Computed values

r²SCAN predicts that Mg2ZnSn3O6 (Cm) has a volume of 16.5 Å³ per atom.
r²SCAN predicts that Ta3Ge (I-4) has a volume of 17.3 Å³ per atom.
AM05 predicts that AlGaSnBi2 (P4/nmm) has a volume of 26.0 Å³ per atom.
PBEsol gives YF3 (P63/mmc, No. 194) a volume of 11.4 Å³ per atom. As measured, YF3 (Pnma) has a volume of 11.96 Å³/atom (diffraction).
PBEsol gives NbSi5CGe5 (P3m1, No. 156) a volume of 19.7 Å³ per atom.
PET-OMat-S (machine-learned potential) gives Hg4Zn4Se7Te (P3m1, No. 156) a volume of 27.8 Å³ per atom.
r²SCAN gives Cs2BaSrTe2F2 (P4mm, No. 99) a volume of 33.2 Å³ per atom.
PBEsol predicts that In5AlP4Sb2 (Pm, No. 6) has a volume of 27.4 Å³ per atom.
rigid-ion Morse (force field) predicts that Ruddlesden-Popper Ba2ZrO4 (I4/mmm) (+3% uniaxial strain along [001]) has a volume of 17.4 Å³ per atom. Experimentally, unstrained Ba2ZrO4 (I4/mmm) has a volume of 17.16 Å³/atom (diffraction).
r²SCAN gives In3Al4P4Bi3 (R3m, No. 160) a volume of 27.5 Å³ per atom.
HSE06+D3(BJ) predicts that C2H6N10S2 (P-1, No. 2) (3 GPa) has a volume of 9.4 Å³ per atom.
PET-OMAD-S (machine-learned potential) gives WC-type ZrTe (+1.2% axial strain in the [11-20] direction) a volume of 23.5 Å³ per atom. As measured, unstrained ZrTe (P-6m2) has a volume of 23.63 Å³/atom (diffraction).
HSE06 gives HfMn2Hg3 (P4/mmm, No. 123) a volume of 19.7 Å³ per atom.
HSE06 gives BaZnGe2O6 (R-3, No. 148) a volume of 14.1 Å³ per atom.
r²SCAN gives BaSr2Hg4 (Immm, No. 71) a volume of 33.0 Å³ per atom.
PBEsol gives SiGe (P-6m2, No. 187) (-0.75% (10-10) biaxial strain) a volume of 21.2 Å³ per atom.
HSE06 gives RbKCuP (P21/m, No. 11) a volume of 28.2 Å³ per atom.
PBEsol predicts that MoPtTi (Cmmm, No. 65) has a volume of 15.2 Å³ per atom.
MEAM (force field) gives Mn2Fe3Co2 (Cm) a volume of 11.7 Å³ per atom.
PBEsol gives Sc6Bi2SbTe3 (C2/m, No. 12) (-1.5% (001) biaxial strain) a volume of 24.7 Å³ per atom.
CHGNet 0.3.0 (machine-learned potential) gives TlNiGaF6 (P312) a volume of 16.6 Å³ per atom.
LDA gives CuTe5 (Cmmm) a volume of 27.7 Å³ per atom.
r²SCAN predicts that Mn2CoSi (F-43m, No. 216) has a volume of 12.3 Å³ per atom.
HSE06+D3 gives Bi3SbSeTe5 (R3m) (at 1 GPa) a volume of 31.9 Å³ per atom.
PBEsol gives CaWMnP2 (I-4m2, No. 119) (-1% axial strain in the [100] direction) a volume of 16.1 Å³ per atom.
BEEF-vdW predicts that FeSi-type CrSi (+1.5% (111) biaxial strain) has a volume of 12.3 Å³ per atom. When unstrained CrSi (P213) is measured, the volume is 12.33 Å³/atom (diffraction).
PBEsol predicts that TiCo (Pnma, No. 62) has a volume of 12.8 Å³ per atom.
PBEsol predicts that LiBaBiICl5 (P1) has a volume of 30.6 Å³ per atom.
LAK gives CaB2S4 (Cccm, No. 66) a volume of 18.3 Å³ per atom.
HSE06 gives TaIrGe (P-42m, No. 111) a volume of 18.1 Å³ per atom.
PET-OMat-S (machine-learned potential) gives TiMoAlC (P-3m1) a volume of 13.7 Å³ per atom.
SevenNet-l3i5 (machine-learned potential) predicts that Mg3VNi4 (R-3m, No. 166) has a volume of 13.6 Å³ per atom.